crystal, symmetry, case, functional, remark, result, measured
half-Heusler NiSbSc, -, -, PBEsol, -, atomic volume 18.2 Å^3/atom, -
BrN3O3Os, "P63mc, #186", -, HISS, -, theoretical energy gap 2.45 eV, -
CmS2, "P21/m, #11", -, HISS, -, theoretical energy gap 0.00 eV, -
CuAgMgSiSe2Te2, C2, -, HSE06, -, average of the 4 shortest interatomic distances from the Mg site 2.729 Å, -
Co4Cu4Ru, "I4/mmm, #139", -, SevenNet-l3i5 (machine-learned potential), without LO-TO splitting, highest-frequency Γ mode without LO–TO splitting 321 1/cm, -
FeMn3Pd4, "P2/m, #10", "+1% biaxial strain parallel to (001), zero out-of-plane strain", r2SCAN, -, magnetization M 2.12 Bohr magnetons per atom, -
BaCl6Mo, "R-3, #148", -, r2SCAN, -, magnetization M 0.25 Bohr magnetons per atom, -
AgCNO, "Cmcm, #63", at 6 gigapascals, r2SCAN+D3(BJ), -, atomic volume 12.3 Å^3/atom, -
GaInMo2O8, "Imm2, #44", -, MN15-L, -, magnetization M 0.17 Bohr magnetons per atom, -
La4AgO7, C2/m, -, SevenNet-0 (machine-learned potential), -, atomic volume 16.1 Å^3/atom, -
KIn2TiCl6, R3, -, PET-OMat-S (machine-learned potential), -, atomic volume 31.4 Å^3/atom, -
AgAu2In2Ni, "P3m1, #156", -, PBEsol, -, density of states within about 0.2 eV of the Fermi energy 0.294 states/eV per atom; G_H 14.03 GPa; Young's modulus (Voigt–Reuss–Hill average) 40.47 GPa; stiffness matrix element C11 154.6 GPa; stiffness matrix element C12 136.7 GPa; stiffness matrix element C13 87.03 GPa, -
sulfur (S), "P3221, #154", at 0.5 gigapascals, HSE06+D3, -, m_e* 0.86 m0, -
bromellite (beryllium oxide), -, uniaxial strain ∥ [1-100]: -1.2%, r2SCAN, -, theoretical energy gap 8.58 eV, unstrained BeO (P63mc): band gap 10.6 eV
β-C2N3Na, -, -, PET-OMat-S (machine-learned potential), -, atomic volume 14.8 Å^3/atom, "C2N3Na (P21/c): volume 12.49 Å³/atom (295 K, diffraction)"
LaInWO6, P312, -, r2SCAN, -, m_e* 0.84 m0, -